Calculated properties

Compound & Space group & Case & Functional & Remark & Result & experiment \\
\hline
ScGaAl2O6 & R3 & - & MACE-MPA-0+D3(BJ) (machine-learned potential) & - & lowest optical phonon at the zone centre (negative if imaginary) 190.6 cm⁻¹ & - \\
SnGe3HfSiN8 & Pm, #6 & -0.75% uniaxial strain parallel to [100] & GGA-PBE & doubtful & hole mass (harmonic mean over directions) 1.657 m_e & - \\
3R-tungsten disulfide & - & - & HSEsol & - & calculated smallest direct gap 2.210 eV & smallest direct gap 2.06 eV (3R, 77 K, A exciton transition energy, exciton binding not added) \\
EuDyCuS3 & Pnma, #62 & - & PBE+U & - & volume 21.9 Å³ per atom & - \\
SnBiBr & P3m1, #156 & - & rVV10 & - & energy of formation -0.32 eV per atom & - \\
Cd2Zn2S3Se & P3m1 & - & MACE-MPA-0 (machine-learned potential) & - & bulk modulus 55 GPa & - \\
TlGaTeSe & Amm2, #38 & - & MACE-MPA-0 (machine-learned potential) & - & energy of formation -0.48 eV per atom & - \\
V3Al2B & P4_132, #213 & - & GGA-PBE & - & lattice constant a 6.764 Å & - \\
Au2In3Sn & R3m & - & GGA-PBEsol & - & calculated band gap 0.00 eV & - \\
zincblende tin carbide & F-43m, #216 & +1.6% uniaxial deformation along [110], cell otherwise fixed & HSE06@PBE & - & calculated smallest direct gap 1.396 eV & - \\
ordered Ti0.5Zr0.5O2 & R-3m, #166 & - & LDA+U & - & calculated smallest direct gap 2.256 eV & Ti0.5Zr0.5O2 (alloy, Pbcn): band gap 3.65 eV (diffuse reflectance at room temperature) \\
WMoO6 & - & sheet, +1.6% biaxial strain in its plane & GGA-PBEsol & doubtful & electron affinity 6.67 eV & - \\
6H-zinc sulfide & - & - & GLLB-SC & - & mean electron mass 0.20 electron masses & ZnS (phase not stated): electron mass 0.28 m_e (at Γ) \\
Al3PAs2 & I-4m2 & - & DFT-LDA & - & elastic constant C13 58.52 GPa; elastic constant C33 118.9 GPa; elastic constant C44 57.92 GPa; Poisson's ratio (Hill average) 0.261; Vickers hardness (empirical estimate) 6.787 GPa; longitudinal speed of sound in a polycrystal 6.424 km/s & - \\
KBi2 & Fd-3m, #227 & - & SevenNet-0 (machine-learned potential) & - & volume 37.0 Å³ per atom & - \\
boron nitride (BN) & P-6m2, #187 & -1.5% (0001) biaxial strain & HSE06@PBE & - & calculated band gap 5.71 eV & unstrained BN (P-6m2): optical gap 6.04 eV (deep-UV cryogenic micro-photoluminescence of the exciton) \\
CoZnO2 & P3m1, #156 & - & GGA-PBEsol & - & lattice constant a 3.187 Å; lattice constant c 15.68 Å; density 5.646 g/cm³; mean distance to the nearest neighbour 1.948 Å; shortest distance from Co to its first shell of neighbours 1.926 Å; longest distance from Co to its first shell of neighbours 1.965 Å & - \\
ordered Sn0.5Si0.5S2 & C2, #5 & - & GGA-PBEsol & - & density 2.850 g/cm³; mean distance to the nearest neighbour 2.204 Å; lattice constant a 5.610 Å; lattice constant b 11.09 Å; lattice constant c 10.31 Å; β of the conventional cell 92.84 ° & - \\
ordered Hf0.5Ti0.5Ge & Pmma, #51 & +3% (001) biaxial strain & PET-OMAD-S (machine-learned potential) & - & volume 17.3 Å³ per atom & - \\
rhombohedral antimony & - & -1% (0001) biaxial strain & GGA-PBE & without LO-TO splitting & top optical phonon 148 cm⁻¹ & Sb (R-3m): highest zone-centre phonon 150 cm⁻¹ (at room temperature, by Raman spectroscopy, on crystalline antimony of 99.999% purity) \\
potassium metaantimonate (KSbO3) & R-3, #148 & - & GGA-PBE & - & volume 16.1 Å³ per atom & volume 15.11 Å³/atom (diffraction) \\
W2Mo2S7Se & Cm & -1% uniaxial strain along [001] & PBE+D3(BJ) & - & energy relative to the unstrained cell 1.332 meV/atom; uniaxial stress, positive in tension -2.277 GPa & - \\
Rb2PdF6 & Fm-3m, #225 & -3% (001) biaxial strain & GGA-PBEsol & - & lowest optical phonon at the zone centre (negative if imaginary) 56.50 cm⁻¹; mean electronic relative permittivity 2.398; long-wavelength refractive index (mean over directions) 1.548; birefringence (extraordinary less ordinary index) 0.000 & - \\
HfNi12Ga3 & P4/mmm, #123 & - & r²SCAN & - & largest spin moment on one atom 0.357 μB & - \\